{"formula": "orthorhombic PbCdSeTe", "sg": "Amm2, No. 38", "case": "pressure: 4 GPa", "xc": "DFT-PBEsol", "atomic volume [Å3/atom]": 26.5}
{"formula": "NiNaF3", "sg": "Pm-3m", "xc": "DFT-PBEsol", "remark": "doubtful", "aggregate compressional wave velocity V_P [km s⁻¹]": 5.931, "polycrystalline transverse sound velocity [km s⁻¹]": 2.845, "Debye temperature from elastic constants [K]": 419.3}
{"formula": "In5PAs4", "sg": "Cm", "case": "-4.5% biaxial strain in the (001) plane", "xc": "PET-OMat-S (machine-learned potential)", "atomic volume [Å3/atom]": 27.5}
{"formula": "fluorite-type cobalt disilicide", "case": "-1.2% (001) biaxial strain", "xc": "DFT-r2SCAN", "atomic volume [Å3/atom]": 12.4, "experiment": "unstrained CoSi2 (Fm-3m): volume 12.87 Å³/atom (diffraction)"}
{"formula": "CuPt-ordered In0.5Ga0.5As", "sg": "R3m, No. 160", "case": "+4.5% (0001) biaxial strain", "xc": "PET-OMat-S (machine-learned potential)", "E(ε) − E(0) [meV per atom]": 35.60, "average in-plane normal stress (+ tensile, − compressive) [GPa]": 4.348}
{"formula": "tetragonal Ba2ZrPbO6", "sg": "I4/m, No. 87", "xc": "DFT-r2SCAN", "remark": "doubtful", "hole effective mass m_h* harmonically averaged over directions [m₀]": 1.911}
{"formula": "hexagonal Ce3TaO6Cl3", "sg": "P63/m, No. 176", "xc": "DFT-PBEsol", "calculated bandgap [eV]": 0.00}
{"formula": "Pt5InPb", "sg": "P4/mmm", "xc": "PET-OMat-S (machine-learned potential)", "remark": "without LO-TO splitting", "highest-frequency Γ mode without LO–TO splitting [1/cm]": 171}